Calculated properties

Compound	Symmetry	Case	Method	Remark	Result	measured
WS2	P63/mmc, #194	+0.75% strain applied along the [1-100] axis	DFT-PBE	doubtful	conduction-band effective mass 0.53 m_e	-
Sb2Se3	Pnma, #62	-1.5% strain applied along the [001] axis	PBE+D3(BJ)	-	volume per atom 26.2 Å3/atom	unstrained Sb2Se3 (Pnma): volume 26.92 Å³/atom (diffraction)
monoclinic HfO2	P21/c, #14	ε_biax = +1% in the (001) plane	HSE06@PBE	-	calculated minimum direct band gap 5.851 eV	unstrained HfO2 (monoclinic, P21/c): smallest direct gap 5.61 eV (powder, 300 K, diffuse reflectance)
RbGaCrO4	Imm2, #44	-	DFT-r2SCAN	-	maximum atom-resolved spin moment 1.890 μB	-
wurtzite InN	P63mc, #186	-	PBE+D3	doubtful	elastic modulus C44 46.26 GPa; polycrystalline Poisson's ratio ν (Hill average) 0.320; Vickers hardness (empirical model) 7.950 GPa; polycrystalline longitudinal sound velocity 5.409 km/s; transverse sound velocity vt of the polycrystalline aggregate 2.782 km/s; θD^el 370.2 K	Knoop hardness 1140 kgf/mm², or 11.18 GPa (wurtzite), Debye temperature 660 K (wurtzite, calorimetric, calorimetry); InN (P63mc): C44 55 GPa (film, grazing-incidence inelastic x-ray scattering)
Mg2Cd2S3Se	Cmmm, #65	ε_biax = +2% in the (010) plane	DFT-PBE	without LO-TO splitting	highest optical phonon frequency at Γ 274 1/cm	-
Al2PAs	P3m1, #156	-	GFN1-xTB (tight binding)	-	elastic modulus C44 26.96 GPa; polycrystalline Poisson's ratio ν (Hill average) 0.292; Vickers hardness (empirical model) 4.976 GPa; polycrystalline longitudinal sound velocity 6.025 km/s; transverse sound velocity vt of the polycrystalline aggregate 3.264 km/s; θD^el 390.2 K	-
LaNbSe4	I41/a, #88	ε_biax = -1% in the (001) plane	DFT-PBE	-	out-of-plane strain ε⊥ for the (001) orientation 1.245 %	-
fcc Co	-	-	DFT-PBE	-	net magnetic moment μ 1.66 μB/atom	saturation moment per atom 1.7 μB (fcc, approximate value)
TiWN	Cm	-	rev-vdW-DF2	-	density of electronic states g(E) within roughly 0.2 eV on either side of the Fermi level 0.370 states/eV per atom	-
Sc2Ge2S5	P-3m1	-	optB88-vdW	-	conduction-band effective mass 0.42 m_e	-
K2Fe2As2O9	P-1, #2	-	PBE+U	-	a-axis lattice constant 5.175 Å; lattice constant b 7.565 Å; cell length c 7.679 Å	-
Sn3Ge5	Pmm2, #25	-	DFT-r2SCAN	-	density of electronic states g(E) within roughly 0.2 eV on either side of the Fermi level 0.046 states/eV per atom	-
Ba2AlTaO6	P4/mmm	-	DFT-r2SCAN	-	volume per atom 12.9 Å3/atom	-
Hf2ZrNbO8	R3m, #160	-	MACE-MPA-0 (machine-learned potential)	-	lowest zone-centre optic mode frequency (negative when imaginary) 81.88 1/cm	-
tetradymite-type Sb2SeTe2	-	+1.5% strain applied along the [11-20] axis	PBE+D3(BJ)	-	cell length c 29.12 Å; crystallographic density Dx 6.433 g/cm^3; nearest-neighbor distance averaged over all atoms 2.986 Å; minimum first-shell distance around Te 2.985 Å; longest center-to-vertex distance in the Te coordination polyhedron 2.993 Å; average Poisson strain -0.499 %	unstrained Sb2SeTe2 (tetradymite type, R-3m): a = 4.188, c = 29.937 Å